First-principles data

crystal & space group & case & functional & remark & result & lab value \\
\hline
PoSe$_{2}$ & C2/m & - & SG4 & doubtful & mean electron effective mass 0.17 m_e & - \\
WTiK$_{2}$N$_{4}$ & I$\bar{4}$ & - & r2SCAN & - & mean electron effective mass 0.75 m_e & - \\
ordered RbCuTe$_{0.5}$Se$_{0.5}$ & Amm2 & - & LDA & - & mean electron effective mass 0.29 m_e & - \\
K3NaMoWO8 & P3m1 & - & PBEsol & - & mean electronic relative permittivity 2.737; long-wavelength refractive index (mean over directions) 1.654; birefringence (extraordinary less ordinary index) 0.033 & - \\
KRbI2O6 & Pm & - & HSE06+BSE & - & refractive index at 589 nm with excitons 2.049 & - \\
Ge4S2SeTe & Cm & - & PBEsol & - & shortest distance from S to its first shell of neighbours 2.498 Å; longest distance from S to its first shell of neighbours 2.569 Å & - \\
ordered CoPt$_{4}$Zn$_{0.5}$Cd$_{0.5}$ & I4/mmm & - & rev-vdW-DF2 & - & density of states within about 0.4 eV of the Fermi level 0.873 states/eV per atom; spin polarisation near the Fermi level -27.36 %; largest spin moment on one atom 1.953 μB & - \\
ZnBa$_{4}$ & I4/m & - & PBEsol & without LO-TO splitting & highest zone-center phonon frequency 100 cm-1 & - \\
ordered Cu$_{2}$Al$_{0.5}$Ga$_{0.5}$S$_{3}$ & Cm & -1.2% equibiaxial strain in (001) & r2SCAN+D4 & - & volume 17.7 Å³/atom & - \\
ZnLaSbN & R3m & - & HSE06 & without LO-TO splitting & highest zone-center phonon frequency 572 cm-1 & - \\
Ti$_{2}$TaHfN$_{4}$ & Pmm2 & at the lattice parameters of HfZrTi$_{2}$N$_{4}$ & r2SCAN & - & density of states within about 0.2 eV of the Fermi level 0.413 states/eV per atom & - \\
AlPt$_{2}$Nb & P4/mmm & - & MS-B86bl & - & formation energy -0.90 eV/atom & - \\
Mg$_{2}$Ba$_{2}$P$_{2}$O & I4/mmm & - & GAM & - & bulk modulus 35 GPa & - \\
GaIn$_{6}$As$_{3}$Sb$_{4}$ & Cm & - & PBEsol & without LO-TO splitting & highest zone-center phonon frequency 227 cm-1 & - \\
Ir$_{2}$TaMg & P4/mmm & - & TPSS & - & volume 15.7 Å³/atom & - \\
InHCl & I4/mmm & - & evGW@r2SCAN & - & computed band gap 5.58 eV & - \\
ordered MgSn$_{0.75}$Ge$_{0.25}$N$_{2}$ & P1 & - & HSE06 & - & lattice constant a 5.380 Å; lattice constant b 5.801 Å; lattice constant c 6.807 Å; density 4.987 g/cm³; mean distance to the nearest neighbour 2.000 Å & - \\
SnHgN$_{2}$ & I$\bar{4}$2d & - & PET-OMat-S (machine-learned potential) & - & elastic constant C44 63.15 GPa; Poisson's ratio (Hill average) 0.322; longitudinal speed of sound in a polycrystal 4.375 km/s; transverse speed of sound in a polycrystal 2.243 km/s; elastic Debye temperature 292.8 K & - \\
Ag$_{2}$Pt$_{5}$Pd & Immm & +1.6% axial strain along [001] at fixed cross-section & r2SCAN & - & mean distance to the nearest neighbour 2.767 Å; shortest distance from Ag to its first shell of neighbours 2.767 Å; longest distance from Ag to its first shell of neighbours 2.844 Å & - \\
ordered MgLaAgSi$_{1.5}$Ge$_{0.5}$ & C2 & - & r2SCAN+SOC & - & volume 20.7 Å³/atom & - \\
HfZrO4 & I-4m2 & - & PBEsol & - & lowest optical phonon at the zone centre (negative if imaginary) 124.8 cm⁻¹; mean lattice thermal conductivity at 300 K 13.75 W/(m K); lattice thermal conductivity across the c axis at 300 K 17.07 W/(m K); lattice thermal conductivity along the c axis at 300 K 7.092 W/(m K); mean lattice thermal conductivity at 300 K with a single isotope of each element 13.84 W/(m K) & - \\
BiGa$_{2}$Rh$_{4}$Ta$_{4}$Sb & I$\bar{4}$ & - & r2SCAN & doubtful & mean electron effective mass 0.30 m_e & - \\
CuScMg$_{2}$ & P4mm & - & r2SCAN+SOC & - & formation energy -0.12 eV/atom & - \\
rocksaline MoMgN$_{2}$ & - & -1% [0001] uniaxial strain & r2SCAN+SOC & - & volume 9.6 Å³/atom & unstrained MoMgN2 (P63/mmc): volume 9.68 Å³/atom (298 K, diffraction) \\
SnCdS2 & Pm & on the lattice of SnGeS2 & LDA (VWN) & - & computed smallest direct gap 0.846 eV & - \\
SnHgCuAgSe$_{4}$ & I$\bar{4}$ & - & r2SCAN & - & lowest optical phonon at the zone centre (negative if imaginary) 25.61 cm⁻¹; mean lattice thermal conductivity at 300 K 0.989 W/(m K); lattice thermal conductivity along the c axis at 300 K 0.906 W/(m K); mean lattice thermal conductivity at 300 K with a single isotope of each element 0.992 W/(m K) & - \\
Li2BaCaSb2 & P-3m1 & - & RS-DDH & - & computed band gap 0.90 eV & - \\
Al$_{5}$GaSbAs$_{5}$ & P3m1 & -4.5% equibiaxial strain in (0001) & r2SCAN & - & lowest optical phonon at the zone centre (negative if imaginary) 38.80 cm⁻¹ & - \\
NiRu$_{5}$ & P$\bar{6}$m2 & +1.2% [1$\bar{1}$00] uniaxial strain & PBEsol & - & lowest optical phonon at the zone centre (negative if imaginary) 83.18 cm⁻¹ & - \\
GaIrNbLi & F$\bar{4}$3m & - & PBEsol & - & hole mass (harmonic mean over directions) 0.241 m_e; shear modulus (Hill average) 88.56 GPa; Young's modulus (Hill average) 229.3 GPa; elastic constant C11 251.4 GPa; elastic constant C12 153.1 GPa & - \\
FeSe & P6$_{3}$/mmc & - & MACE-MPA-0 (machine-learned potential) & without LO-TO splitting & highest zone-center phonon frequency 149 cm-1 & - \\
ordered Cd$_{0.75}$Hg$_{0.25}$Se & R3m & - & PET-OMat-S (machine-learned potential) & - & lowest optical phonon at the zone centre (negative if imaginary) 21.96 cm⁻¹ & - \\